First-principles data

the calcium copper fluoride CaCuF6 (space group R-3) (biaxial ε∥ = +1.6%, (0001) plane) was studied in SevenNet-l3i5 (machine-learned potential) (remark: without LO-TO splitting), where its highest-frequency Γ mode without LO–TO splitting equals 478 cm⁻¹. the tin sulfide Sn3S (space group R-3c) was studied in HSE06 (remark: without LO-TO splitting), where its highest-frequency Γ mode without LO–TO splitting equals 148 cm⁻¹. the barium calcium hafnium oxide BaCaHf2O6 (space group Imm2) (at the lattice parameters of SrCaHf2O6) was studied in PBEsol (remark: without LO-TO splitting), where its highest-frequency Γ mode without LO–TO splitting equals 826 cm⁻¹. the zirconium gallium nitride Zr2GaN (space group R-3m) (at the lattice parameters of Ti2GaN) was studied in PBEsol (remark: without LO-TO splitting), where its highest-frequency Γ mode without LO–TO splitting equals 668 cm⁻¹. Within r2SCAN, stannite Cu2HgGeTe4 (remark: without LO-TO splitting) is found to have a highest-frequency Γ mode without LO–TO splitting of 222 cm⁻¹. the hafnium indium nitride HfIn3N4 (space group Pm-3m) (biaxial ε∥ = +0.8%, (110) plane) was studied in PBEsol (remark: without LO-TO splitting), where its highest-frequency Γ mode without LO–TO splitting equals 466 cm⁻¹. the vanadium gallium germanide V4GaGe (space group P4/mmm) (biaxial ε∥ = -2%, (001) plane) was studied in PBEsol (remark: without LO-TO splitting), where its highest-frequency Γ mode without LO–TO splitting equals 341 cm⁻¹. FeSi (space group Pm-3m) (at 3 GPa) was studied in PBEsol (remark: without LO-TO splitting), where its highest-frequency Γ mode without LO–TO splitting equals 341 cm⁻¹. In experiments on FeSi (cubic B20, P213) at ambient pressure, the highest zone-centre phonon is 436 cm⁻¹ (Raman scattering). Within PBEsol, Cu2ZnSnSeTe3 (space group Cm) (biaxial ε∥ = +2%, (001) plane) (remark: without LO-TO splitting) is found to have a highest-frequency Γ mode without LO–TO splitting of 196 cm⁻¹. the barium lanthanum zirconium oxide Ba2LaZrO6 (space group C2/m) ([010] axis strained uniaxially by -2.4%) was studied in PBEsol (remark: without LO-TO splitting), where its highest-frequency Γ mode without LO–TO splitting equals 680 cm⁻¹. Within MACE-MPA-0 (machine-learned potential), PdAg8 (space group I4/mmm) (remark: without LO-TO splitting) is found to have a highest-frequency Γ mode without LO–TO splitting of 138 cm⁻¹. PCl3 (space group P63) (at 0.5 GPa) was studied in LDA (remark: without LO-TO splitting), where its highest-frequency Γ mode without LO–TO splitting equals 492 cm⁻¹. Within r2SCAN, CdZn3S3Te (space group P3m1) (-0.75% uniaxial strain along [1-100]) (remark: without LO-TO splitting) is found to have a highest-frequency Γ mode without LO–TO splitting of 334 cm⁻¹. Within SOGGA11, B2NP (space group I-42d) (remark: without LO-TO splitting) is found to have a highest-frequency Γ mode without LO–TO splitting of 924 cm⁻¹. the rubidium lithium indium fluoride Rb2LiInF6 (space group Fm-3m) was studied in PET-OMAD-S (machine-learned potential) (remark: without LO-TO splitting), where its highest-frequency Γ mode without LO–TO splitting equals 481 cm⁻¹. Within PBEsol, the scandium bismuth sulfide ScBiS2 (space group P1) (remark: without LO-TO splitting) is found to have a highest-frequency Γ mode without LO–TO splitting of 329 cm⁻¹. Within r2SCAN, the zirconium iridium nickel silicide ZrIrNiSi2 (space group I-4m2) (at the lattice parameters of ZrCoNiSi2) (remark: without LO-TO splitting) is found to have a highest-frequency Γ mode without LO–TO splitting of 626 cm⁻¹. Within HSE06, MnZnGa intermetallic (space group P4/nmm) (remark: doubtful; without LO-TO splitting) is found to have a highest-frequency Γ mode without LO–TO splitting of 229 cm⁻¹. cubic antiperovskite Ba3SnO was studied in PBEsol (remark: without LO-TO splitting), where its highest-frequency Γ mode without LO–TO splitting equals 163 cm⁻¹. PtAu2 intermetallic (space group P-3m1) was studied in EAM (force field) (remark: without LO-TO splitting), where its highest-frequency Γ mode without LO–TO splitting equals 121 cm⁻¹. Fe6ZnGe (space group P4/mmm) was studied in r2SCAN (remark: without LO-TO splitting), where its highest-frequency Γ mode without LO–TO splitting equals 308 cm⁻¹. Within PET-OMat-S+D3(BJ) (machine-learned potential), the calcium platinum selenide Ca2PtSe (space group R-3m) (remark: without LO-TO splitting) is found to have a highest-frequency Γ mode without LO–TO splitting of 254 cm⁻¹. Ba2IrNiO6 (space group Fm-3m) (+1% biaxial strain in the (001) plane) was studied in r2SCAN (remark: without LO-TO splitting), where its highest-frequency Γ mode without LO–TO splitting equals 701 cm⁻¹. Within HSE06, LaScPt2 intermetallic (space group Amm2) (remark: without LO-TO splitting) is found to have a highest-frequency Γ mode without LO–TO splitting of 180 cm⁻¹.